Measurements on SiO2 (P42/mnm) find an optical gap of 8.75 eV (single crystal, 290 K, optical absorption threshold). low quartz (silicon dioxide) was studied in PBE+D3(BJ), where its theoretical min. direct gap equals 6.568 eV.

Within SevenNet-0 (machine-learned potential), IrNa4O4 in I4/m, No. 87 is found to have a V/N of 14.2 Å³ per atom.

Ge8SSe7 in Pm, No. 6 ((001) plane strained biaxially by +1.5%) was studied in PBE, where its hole conductivity effective mass (directional harmonic mean) equals 0.434 m0.

Within PET-OMAD-S (machine-learned potential), Pd4Au in R-3m, No. 166 is found to have a K0 of 184 GPa.

Within r2SCAN, Ag2Bi3 in P-3m1 is found to have a V/N of 27.5 Å³ per atom.

Cd2SSe in P-4m2, No. 115 ((110) plane strained biaxially by +3%) was studied in PBE, where its E_strain equals 6.181 meV per atom and its mean in-plane stress σ∥ (positive = tensile) equals 1.236 GPa.

Within PBEsol, Ge4TeSe3 in R3m, No. 160 (at p = 2 GPa) is found to have a V/N of 22.1 Å³ per atom.

FeTiLa2O6 in Amm2, No. 38 was studied in r2SCAN, where its theoretical energy band gap equals 1.17 eV.

HfTiCN in P4/mmm, No. 123 ((001) plane strained biaxially by +2%) was studied in r2SCAN, where its V/N equals 11.4 Å³ per atom.

Al2Se2ClBr in Pmm2, No. 25 ((001) plane strained biaxially by +2.4%) was studied in GW (G₀W₀@PBE), where its theoretical energy band gap equals 2.68 eV.

VZrCN in P3m1 was studied in PBE, where its total magnetic moment per atom equals 0.14 μ_B/atom.

Within PBE+D3(BJ), Au2BrI in Amm2, No. 38 ((010) plane strained biaxially by +2%) is found to have a V/N of 29.0 Å³ per atom.